First-principles data

Ba3Ti2ZrO9 [Cmmm], -1.6% biaxial strain in the (001) plane by DFT (r2SCAN) => mean electron effective mass 0.68 m_e
AlSc$_{3}$O$_{6}$ [R3], uniaxially strained by +1.5% along [0001] by DFT (PBE) (remark: doubtful) => mean electron effective mass 2.61 m_e
SnSiO$_{4}$ [P2$_{1}$], uniaxially strained by +2.4% along [100] by HSE06@PBE => calculated band gap 4.2 eV
yttrium oxybromide (YOBr), two-dimensional crystal by DFT (PBEsol) => electron affinity 2.5 eV
RuRhCo$_{2}$ [Cm], under biaxial strain of -2% in the (010) plane by DFT (PBE) => longest distance from Co to its first shell of neighbours 2.697 Å, strain normal to the (010) plane 1.805 %
HfSi$_{2}$O$_{6}$ [C222] by r2SCAN+SOC => calculated smallest direct gap 5.766 eV
SnSi$_{4}$C$_{5}$ [I-4m2], under biaxial strain of +1.5% in the (001) plane by DFT (PBE) (remark: doubtful) => static dielectric constant 11
WTiS4 [Imma], at 15 GPa by r2SCAN+SOC (remark: doubtful: the average over energy may be far from the value at the Fermi level itself, and can even change the other way) => density of states within about 0.4 eV of the Fermi level 0.418 states/eV per atom
Fe$_{4}$Mn [R-3m], under 4.5 GPa by DFT (PBE) => lattice constant a 2.447 Å, lattice constant c 30.07 Å, density 8.888 g/cm³, mean distance to the nearest neighbour 2.444 Å
1T-hafnium diselenide [P-3m1], under biaxial strain of -3% in the (0001) plane by PBE+D3(BJ) => lattice constant a 3.604 Å, lattice constant c 6.135 Å, density 8.094 g/cm³, mean distance to the nearest neighbour 2.649 Å, shortest distance from Hf to its first shell of neighbours 2.649 Å, longest distance from Hf to its first shell of neighbours 2.649 Å; vs experimental value: unstrained HfSe2 (1T, P-3m1): a = 3.76 Å (single crystal, 20 K, electron diffraction in EELS spectrometer); unstrained HfSe2 (P-3m1): density 7.46 g/cm³
aluminum nitride (AlN) by DFT (PBEsol) => calculated smallest direct gap 4.095 eV; vs experimental value: band gap 6.2 eV (adamantine, 300 K)
NaCd3 [Pm-3m] by AM05 => Poisson's ratio (Hill average) 0.334, longitudinal speed of sound in a polycrystal 2.955 km/s, transverse speed of sound in a polycrystal 1.476 km/s, elastic Debye temperature 176.2 K
cuprite (cuprous oxide), under biaxial strain of +1.2% in the (111) plane by r2SCANh => calculated smallest direct gap 1.532 eV; vs experimental value: unstrained Cu2O (cuprite, Pn-3m): band gap 2.06 eV
PtAgPb [Imma], strained +0.75% in shear between [010] and [100] by DFT (LDA) => mean distance to the nearest neighbour 2.801 Å, shortest distance from Pb to its first shell of neighbours 3.005 Å, longest distance from Pb to its first shell of neighbours 3.452 Å
Pt4GeSi3 [Pm], -2.4% biaxial strain in the (100) plane by DFT (r2SCAN) => density of states within about 0.2 eV of the Fermi level 0.246 states/eV per atom, energy relative to the unstrained cell 16.57 meV/atom, mean in-plane stress, positive in tension -6.902 GPa
SnSiGe$_{2}$ [I-42d], under biaxial strain of -3% in the (001) plane by DFT (PBEsol) => strain normal to the (001) plane 2.527 %
tausonite (strontium titanate), under biaxial strain of -0.75% in the (001) plane by hybrid DFT (HSE06) => calculated smallest direct gap 3.717 eV; vs experimental value: unstrained SrTiO3 (cubic perovskite, Pm-3m): smallest direct gap 3.77 eV (single crystal, 300 K, spectroscopic ellipsometry)
CuAu-ordered InGaSb$_{2}$ by DFT (PBEsol) => volume 32 Å³/atom
Zr$_{3}$Nb$_{3}$Ga$_{2}$ [Pmm2] by DFT (PBE) => density of states within about 0.2 eV of the Fermi level 1.245 states/eV per atom
PdInSn2 [P-3m1], -2.4% biaxial strain in the (10-10) plane by DFT (PBEsol) => density of states within about 0.2 eV of the Fermi level 0.367 states/eV per atom, mean Fermi velocity 7.819 10⁵ m/s, energy relative to the unstrained cell 7.245 meV/atom, mean in-plane stress, positive in tension -2.261 GPa
SrPbZr$_{2}$O$_{6}$ [I-42m] by DFT (PBE) (remark: doubtful: it includes the strain energy of another functional's geometry) => formation energy -2.9 eV/atom
Ti$_{4}$CoAlN$_{2}$ [P-6m2] by DFT (r2SCAN) => lattice constant a 2.951 Å, lattice constant c 13.06 Å, density 5.148 g/cm³, mean distance to the nearest neighbour 2.230 Å, shortest distance from N to its first shell of neighbours 2.074 Å, longest distance from N to its first shell of neighbours 2.096 Å
Ta$_{2}$Si$_{3}$C$_{5}$ [I-4m2], +1.6% equibiaxial strain in (001), other strain components zero by DFT (PBE) => density of states within about 0.2 eV of the Fermi level 0.424 states/eV per atom
ZrSeTe [P63mc] by rev-vdW-DF2 => density 5.883 g/cm³, mean distance to the nearest neighbour 2.778 Å, lattice constant a 3.793 Å, lattice constant c 13.49 Å, mean distance from the Zr site to its 6 nearest neighbours 2.819 Å